MACE-MPA-0 (machine-learned potential) run on trigonal Ge₂Mg₃N₃P₃Si [#157] finished: Debye temperature from elastic constants = 468.5 K
SevenNet-0 (machine-learned potential) run on monoclinic magnesium zinc cadmium oxide MgZn₂Cd₂O₅ [#8] finished: B_0 = 109 GPa
r2SCAN meta-GGA run on orthorhombic tantalum niobium vanadium nitride TaNb₂V₃N₆ [#38] finished: volume = 9.6 Å³ per atom
MACE-MPA-0 (machine-learned potential) run on monoclinic Cl₃Cs₂I₃Mg₂ [#6] finished: volume = 37.7 Å³ per atom
r2SCAN meta-GGA run on cubic potassium rubidium sodium telluride K₃RbNa₄Te₄ [#215] (remark: doubtful: it includes the strain energy of another functional's geometry) finished: mixing energy relative to RbNaTe and KNaTe in the F4̄3m structure = 1.465 meV atom⁻¹
DFT-LDA run on SnSSe [P63mc], sheet, 2 layers finished: theoretical bandgap energy = 0.76 eV [measured: SnSSe (alloy, P-3m1): band gap = 1.59 eV (nanostructure, diffuse reflectance)]
r2SCAN meta-GGA run on trigonal platinum sulfide PtS₂ [#164] (remark: doubtful: so small a gap may close between the k-points) finished: theoretical bandgap energy = 0.09 eV [measured: band gap = 0.95 eV (layer-type structure)]
DFT (PBE) run on rhombohedral scandium indium nitride ScInN₂ [#166], (101̄0) slab, d_slab = 3.8 Å finished: ionization potential (IP) = 4.45 eV
r2SCAN meta-GGA run on tantalum sulfide TaS₂, neutral S_Ta defect in a sheet, in the sulfur-rich limit, using a cell of 36 atoms (remark: doubtful) finished: ΔE_f = 1.47 eV
DFT-LDA run on cubic ScNi₃ intermetallic [#221], Co_Ni defect, doped with 16.7% cobalt finished: density of electronic states g(E) within roughly 0.4 eV on either side of the Fermi level = 1.000 states/eV per atom, spin polarization P close to the Fermi level = -49.98 %, total magnetization of the cell = 2.102 Bohr magnetons, highest spin moment of any atom = 1.162 Bohr magnetons
DFT (PBE) run on Al₂MnO₄ spinel, Bi_Mn defect, 1 out of 8 finished: total magnetization of the cell = 4.074 Bohr magnetons, highest spin moment of any atom = 3.857 Bohr magnetons
DFT (PBEsol) run on cubic ZrV intermetallic [#221] (remark: doubtful: it includes the strain energy of another functional's geometry) finished: mixing enthalpy (reference states: V and Zr, both in space group Im3̄m) = 177.1 meV atom⁻¹
PET-OMAD-S (machine-learned potential) run on hexagonal As₂Ca₃Hg₃P [#189] (remark: doubtful: the cell and its end members may not have kept one structure) finished: mixing energy relative to CaHgAs and CaHgP in the P6̄2m structure = 0.096 meV atom⁻¹
DFT (PBEsol) run on trigonal BCNb₄P₂ [#164], neutral C_P defect, supercell size: 32 atoms, reference: pure elements finished: ΔE_f = 2.52 eV
DFT (PBEsol) run on LiRh [P-6m2], (11-20) surface, 6.6 Å film finished: WF = 3.58 eV
MACE-MPA-0+D3(BJ) (machine-learned potential) run on orthorhombic ytterbium hydride YbH₂ [#62], (110) slab, d_slab = 7.4 Å finished: surface energy per unit area = 1.34 J m⁻²
DFT (PBE) run on monoclinic Ge₆Si [#12], P_Ge defect (site 4 of 6), 1 out of 36 (remark: doubtful) finished: substitutional energy = 0.31 eV
DFT-LDA run on orthorhombic bismuth iridium niobium sulfide BiIr₂NbS₈ [#31], nanosheet, N = 2 layers (remark: doubtful) finished: E_vac − E_CBM = 5.81 eV
DFT (PBEsol) run on CsRbAu2Se2, (010) film, about 11 Å thick (on the ordered crystal's own axes), with Ag for the outermost Rb finished: E_vac − E_CBM = 3.64 eV
DFT (PBE) run on orthorhombic lead zirconium titanium oxide Pb₂ZrTiO₆ [#25] finished: theoretical maximum bandgap in the neighbourhood of the Fermi energy = 2.361 eV, theoretical ε(lowest unoccupied) − ε(highest occupied) = 2.361 eV
DFT (PBEsol) run on orthorhombic Ag₄Li₄O₃S [#44] finished: conduction-band effective mass = 0.50 mₑ
DFT (PBE) run on orthorhombic Al₂Ga₃PSb₄ [#44], (100) slab, d_slab = 8.5 Å finished: E_vac − E_CBM = 4.18 eV
DFT (PBE) run on fcc Zn, (001) slab, d_slab = 7.7 Å (remark: doubtful: the k-mesh, or the interpolation on it, may be too coarse) finished: WF = 4.33 eV [measured: Zn (P63/mmc): work function = 4.31 eV (293 K, photoelectric threshold)]
vdW-DF-C09 run on trigonal Ga₂NP [#156], (112̄0) slab, d_slab = 7.0 Å finished: ionization potential (IP) = 5.26 eV
vdW-DF-cx run on trigonal strontium bismuth oxide SrBi₂O₆ [#162], (112̄0) slab, d_slab = 11.1 Å (remark: doubtful: it includes the strain energy of another functional's geometry) finished: surface energy per unit area = 1.13 J m⁻²
SevenNet-l3i5+D3(BJ) (machine-learned potential) run on tetragonal Ge₂HfO₈Zr [#119] finished: second-order elastic constant C44 = 80.94 GPa, highest Γ-point phonon frequency of the simulation cell = 872.3 cm-1
DFT (PBEsol) run on RhCo [Amm2], (010) surface, 5.5 Å film finished: WF = 4.97 eV
DFT (PBEsol) run on hexagonal HgSn₃ intermetallic [#194], (0001) slab, d_slab = 8.2 Å finished: ⟨d_NN⟩ = 3.185 angstrom, film thickness (nucleus to nucleus) = 6.120 angstrom, smallest interatomic separation = 3.147 angstrom
DFT (PBE) run on orthorhombic calcium mercury fluoride CaHgF₄ [#65], (100) slab, d_slab = 10.9 Å (remark: doubtful: it includes the strain energy of another functional's geometry) finished: surface energy per unit area = 0.32 J m⁻²
PW91 run on cubic silver barium fluoride AgBaF₃ [#221] finished: volume = 19.1 Å³ per atom
DFT-LDA run on rhombohedral BrClNi [#160], nanosheet, number of layers: 1 finished: magnetization M = 0.67 μB/atom
DFT (PBEsol) run on orthorhombic GeSiTi [#22] finished: density of electronic states g(E) within roughly 0.2 eV on either side of the Fermi level = 0.375 states/eV per atom